Computed values

ZrSiO4 (Cmmm) | PBE | a-axis length 6.414 Å | b-axis lattice constant 6.613 Å | unit-cell edge length c 2.984 Å | density 4.810 g cm⁻³ | mean NN distance 1.867 Å | avg. distance from Zr to its 6 NNs 2.087 Å; vs expt.: ZrSiO4 (phase not stated): density = 4.6 g/cm³ (tetragonal)
orthorhombic Mg14MoGa (Amm2), neutral magnesium vacancy (site 4 of 7), 32 atoms per supercell, pure elements as reference | r2SCAN (remark: doubtful: it includes the strain energy of another functional's geometry) | E_f 0.9 eV
monoclinic PtPdTe2S2 (Pm), neutral sulfur vacancy (next to 2 Pd and 1 Pt), 24 atoms per supercell, pure elements as reference | MACE-MPA-0 (machine-learned potential) (remark: doubtful: it includes the strain energy of another functional's geometry) | E_f 0.6 eV
tetragonal BaPtSi3 (I4mm), neutral platinum vacancy, 25-atom supercell | r2SCAN | DOS within ~0.4 eV of E_F 0.309 states/eV per atom
Zn2SSe (Pmc21) | PBEsol | one-third of the trace of the high-frequency dielectric tensor 6.603 | mean long-wavelength refractive index 2.570
KSbS2 (C2/c), (001) surface, 5.8 Å film | LDA | electron affinity (EA) 3.9 eV
In2GaAsSb2 (P3m1), (11-20) surface, 6.6 Å film | PBE | electron affinity (EA) 4.4 eV
hexagonal magnesium sulphide (P63mc), substitutional silver on the magnesium site (site 1 of 2), substitution level 1/16 | r2SCAN | energy of substitution 4.2 eV
CrSi (P213), (001) surface, 6.8 Å film | r2SCAN (remark: doubtful) | surface energy σ 2.3 J m-2
orthorhombic carbon (Fmmm), 2D sheet, 2-layer | rVV10 | computed E_g 0.0 eV; vs expt.: C (graphene): band gap = 0.0 eV (monolayer, large-area graphene, zero-gap)
C54 titanium disilicide | revPBE | DOS within ~0.2 eV of E_F 0.361 states/eV per atom
Ga3Sn (Cm), Zn substituting for Ga (site 1 of 3), 1 in 24 | revPBE (remark: doubtful: it includes the strain energy of another functional's geometry) | energy of substitution 0.1 eV
cubic Sn4Ge3C (P-43m) | PBE | density 5.625 g cm⁻³ | mean NN distance 2.446 Å | a-axis length 5.925 Å | avg. distance from C to its 4 NNs 2.319 Å | avg. distance from Ge to its 4 NNs 2.658 Å
monoclinic Pb2Be2MgS5 (100) surface (C2/m), slab thickness = 19.3 Å | PBE | ionisation energy 5.3 eV
monoclinic Cr2VAs2I2 (C2/m) | PBE | computed E_g 0.0 eV
rhombohedral KYS2 (R-3m) | PW91 | computed largest energy gap near the Fermi level 2.344 eV | computed energy separation between the highest filled and lowest empty states 2.344 eV; vs expt.: KYS2 (R-3m): band gap = 4.01 eV (doped, band edge in photoluminescence excitation)